Calculated properties

PBE run on RhAl3 (Pm-3m, #221), +2% uniaxial strain along [111], other dimensions held finished: calculated band gap = 0.00 eV
PBEsol run on Ti5NbN6 (P-3m1, #164), +2.25% uniaxial strain along [1-100] finished: calculated band gap = 0.00 eV
PBEsol run on ScBi2GaO6 (R-3, #148), -2% biaxial strain in the (0001) plane finished: calculated band gap = 2.49 eV
PBEsol run on BaSrTi2O6 (Pmm2, #25), at 3 GPa finished: calculated band gap = 1.84 eV; vs lab value: Ba0.5Sr0.5TiO3 (alloy, Pm-3m): optical gap = 3.96 eV (film)
PBE+U run on rutile (TiO2), -2.4% uniaxial strain along [001] finished: calculated band gap = 2.16 eV; vs lab value: unstrained TiO2 (rutile, P42/mnm): band gap = 3.05 eV
PBE run on ScSb3Se2Te4, sheet finished: calculated band gap = 0.81 eV
PBE0@PBE run on HfZrO4 (P2_1, #4) finished: calculated band gap = 6.42 eV
PBE0 run on Au6Cr2O8BrCl (P4mm, #99) finished: calculated band gap = 0.00 eV